Calculated properties

## SiTeO4 (Cmmm)
GGA-PBE results
remark: without LO-TO splitting
highest-frequency Γ mode without LO–TO splitting: 730 cm⁻¹

## Ta2Nb3P5 (P-6m2)
PET-MAD-S 1.6 (machine-learned potential) results
remark: without LO-TO splitting
highest-frequency Γ mode without LO–TO splitting: 405 cm⁻¹

## Zn5Ge (R32), biaxial ε_∥ = +2.25%, (0001) plane
PET-OMat-S (machine-learned potential) results
remark: doubtful: it relaxed to a cell whose proportions differ from the given one's by over 8%
average volume per atom: 16.4 A^3/atom

## Ga5In3TeSe7 (Cm)
MACE-MPA-0+D3(BJ) (machine-learned potential) results
polycrystalline shear modulus in the Voigt-Reuss-Hill approximation: 18.41 GPa
Hill-averaged Young's modulus: 46.61 GPa
Poisson's ratio (Hill): 0.266

## HfBe12 (I4/mmm)
PET-OMat-S (machine-learned potential) results
B_0: 121 GPa

## HfFeGe (P-62m)
DFT-LDA results
DOS within ~0.2 eV of E_F: 0.754 states/eV per atom
DOS spin polarization near E_F: 27.07 %
max. atomic spin moment m_s: 0.685 μ_B

## BN (P-6m2)
rev-vdW-DF2 results
B_0: 140 GPa
observed: BN (zinc blende, F-43m): bulk modulus 400 GPa (Brillouin scattering)

## zinc-blende InAs (F-43m)
GFN1-xTB (tight binding) results
average volume per atom: 28.2 A^3/atom
observed: volume 27.79 Å³/atom (diffraction)